* Al1 Ga2 Sb3 (11-20) surface (#156), 6.6 Å film: PW91 electron affinity χ 4.46 eV
* Hf1 N1 (#194), F incorporated on the N sublattice, under -3% of biaxial strain in the (0001) plane, 1 in 18: DFT (PBE) substitution energy 0.94 eV
* Al2 Se4 Zn1 (#82): r2SCAN meta-GGA isotropic shear modulus μ (Hill approximation) 27.47 GPa, Young's modulus (Voigt–Reuss–Hill average) 68.43 GPa, single-crystal elastic constant C11 65.91 GPa, single-crystal elastic constant C12 30.97 GPa, single-crystal elastic constant C13 35.01 GPa, single-crystal elastic constant C33 70.01 GPa
* S3 Se5 W4 (#8), Bi incorporated on the S sublattice (site 1 of 3), 1 in 6: DFT (PBE) (remark: doubtful: it includes the strain energy of another functional's geometry) substitution energy 2.90 eV
* Cs1 I6 Rb1 Sn1 (#216): r2SCANh (remark: doubtful: it includes the strain energy of another functional's geometry) Cs2SnI6–Rb2SnI6 mixing energy (Fm-3m endmembers as reference) 0.348 meV per atom
* Mo1 Ru1 Si1 (1 1 0) surface (#216), 4.1 Å film: r2SCAN meta-GGA avg. NN distance r_NN 2.366 Å, distance between the top and bottom atomic planes of the slab 2.104 Å, minimum nearest-neighbour distance 2.341 Å
* LiZnPTeSe3 (P1): r2SCAN meta-GGA m_h* (harmonic average over directions) 0.674 mₑ
* O4 Si1 Sn1 (0 1 0) surface (#65), 16.1 Å film: HSE06@PBE ionisation energy 8.45 eV
* C5 Si3 (#215), neutral missing C atom (next to 4 C), 32-atom cell: DFT-LDA (remark: doubtful) cell spin magnetic moment 0.408 μ_B, highest spin moment of any atom 0.077 μ_B
* NbAs2 (C2/m): PET-OMAD-S+D3(BJ) (machine-learned potential) volume per atom 17.1 A^3/atom; vs measured: volume = 18.01 Å³/atom (295 K, diffraction)
* rutile (TiO2), (0 0 1) slab, 7.4 Å film: PBE+U ionisation energy 5.61 eV; vs measured: ionisation energy = 7.36 eV (single crystal, (001) face, photoelectron spectroscopy)
* NiSi2 (Fm-3m), (111) surface, 9.3 Å film: DFT (PBEsol) avg. NN distance r_NN 2.311 Å, distance between the top and bottom atomic planes of the slab 7.562 Å, minimum nearest-neighbour distance 2.299 Å
* Cr1 Hf1 N3 Nb1 (#156): r2SCAN meta-GGA (remark: doubtful: it includes the strain energy of another functional's geometry) formation energy -1.14 eV/atom
* C1b NiMnSb: DFT (PBEsol) a-axis lattice constant 5.819 Å, density 7.933 g cm⁻³, avg. NN distance r_NN 2.520 Å, minimum nearest-neighbour distance 2.520 Å; vs measured: a = 5.93 Å (half-Heusler), density = 7530 kg/m³ (C1_b half-Heusler)
* Cd1 P2 Sn1 (11-20) surface (#160), 6.3 Å film: DFT (PBE) surface formation energy 0.51 J m⁻²
* 6R-CaSi2, Al incorporated on the Si sublattice (site 1 of 2), 25% Al: DFT (PBE) electronic DOS in a window of about ±0.4 eV centered on the Fermi energy 0.294 states/eV per atom
* H4 Li3 Na1 (#221), neutral missing Na atom, 32-atom cell: r2SCAN meta-GGA mean outward NN displacement Δr around the defect -0.015 Å, maximum atomic displacement in the host lattice 0.111 Å
* MnBi2Se2Te2 (R-3m), sheet, 1 layer: PBE+D3(BJ) electron affinity χ 3.84 eV
* Ge1 Mg1 O6 Si1 Zn1 (#146): rigid-ion Morse (force field) bulk elastic modulus 199 GPa
* Al1 In1 P1 Sb1 (11-20) surface (#160), 6.4 Å film: revTPSS ionisation energy 5.13 eV
* As2 Ir2 La1 (1 1 0) surface (#129), 4.3 Å film: DFT (PBE) electronic DOS in a window of about ±0.2 eV centered on the Fermi energy 0.407 states/eV per atom
* Co3 Fe3 Ni1 Pd2 (10-10) surface (#157), 7.7 Å film: DFT (PBEsol) avg. NN distance r_NN 2.398 Å, distance between the top and bottom atomic planes of the slab 6.642 Å, minimum nearest-neighbour distance 2.288 Å
* Nb (3 1 1) surface, 5.5 Å film: PW91 electron work function 3.64 eV; vs measured: work function = 4.29 eV ((311) face)
* Li2 Nb1 O6 Ta1 (11-20) surface (#148), 10.4 Å film: MS2 (remark: doubtful: it includes the strain energy of another functional's geometry) surface formation energy 1.04 J m⁻²